DFT results

MgPb3S2SeTe in I4mm
functional: GGA-PBEsol
volume per atom: 27 Å³/atom

Ag2HgGeSe2Te2 in P1
functional: GGA-PBEsol
volume per atom: 28 Å³/atom

In3GaAl2As6 in Cm, biaxially strained by +2.4% in the (001) plane
functional: GGA-PBEsol
volume per atom: 26 Å³/atom

HgCdSTe in R3m, -2% biaxial strain in the (0001) plane
functional: SG4
volume per atom: 29 Å³/atom

In2AsP in Cm
functional: PET-OMat-S (machine-learned potential)
volume per atom: 28 Å³/atom

Cd2Hg3ZnS6 in Cm
functional: r²SCAN
volume per atom: 25 Å³/atom

TiSn2Pt2Se10 in C2/m, pressure: 6 GPa
functional: r2SCAN+D3(BJ)
volume per atom: 21 Å³/atom

TiTaMoCo in F-43m
functional: GGA-PBEsol
volume per atom: 14 Å³/atom

La2Pt3Pd4 in Fmmm
functional: r²SCAN
volume per atom: 19 Å³/atom

HgCd6Se5Te2 in R3m
functional: r²SCAN
volume per atom: 31 Å³/atom

Ni4Cu5Sn3 in P3m1, biaxially strained by -0.5% in the (11-20) plane
functional: GGA-PBEsol
volume per atom: 13 Å³/atom

NbWSe5 in P2_1/m
functional: GFN1-xTB (tight binding)
volume per atom: 18 Å³/atom

Nb4WMo3 in I4/mmm, ordered I4/mmm structure with 50% unlike-atom pairs
functional: GGA-PBEsol
volume per atom: 16 Å³/atom

CoCuAs in F-43m
functional: GGA-PBEsol
volume per atom: 14 Å³/atom

ScCuNiGe2 in I-4m2
functional: GGA-PBEsol
volume per atom: 15 Å³/atom

Mn3Pt in Pm-3n
functional: SevenNet-l3i5 (machine-learned potential)
volume per atom: 14 Å³/atom
experiment: Mn3Pt (Pm-3m): volume = 14.08 Å³/atom (diffraction)